DFT results

Formula, Symmetry, Case, Functional, Calculated electronic band gap [eV], measured
IrNbTa₂, Fm3̄m, -, DFT (r2SCAN), 0.0, -
Ge₂Sc₂S₅, P3̄m1, -, rev-vdW-DF2, 0.9, -
ordered Hf₀.₂₅Zr₀.₂₅Ti₀.₅O₂, Pm, -, hybrid DFT (HSE06), 4.3, -
AlGa₂P₃(100), I4̄m2, 5.8 Å thick layer, PBE+D3, 0.4, -
VTiSi₄(110), F222, 6.1 Å thick layer, WC, 0.0, -
SnSi₂(112̄0), P3̄m1, "4.1 Å slab, dangling bonds saturated with H", hybrid DFT (HSE06), 2.7, -
TiSiO4, Cmmm, "(100) surface, 12.5 Å film", DFT (LDA), 1.1, -
CuPt-ordered InAlP2, R3m, -, DFT (PBEsol), 1.3, "In0.5Al0.5P (zincblende random alloy, F-43m): smallest direct gap = 2.6 eV (film, low-temperature optical absorption)"
BiSbIBr₅, -, 2D form, hybrid DFT (HSE06), 3.2, -
zinc-blende GaN, F-43m, "(110) surface, 9.6 Å film", HSE06@PBE, 2.6, "bulk GaN (zincblende, F-43m): band gap = 3.3 eV (0 K)"
GaS, R3̄m, "2D form, 1L", PBE0@PBE, 4.1, "GaS (3-layer polytype, R-3m): band gap = 2.55 eV (film, room-temperature photoluminescence)"
Ru₂TiTa, -, "film with its surfaces parallel to the (110) planes, ca. 9 Å thick, outermost ruthenium exchanged for nickel", DFT (PBE), 0.0, -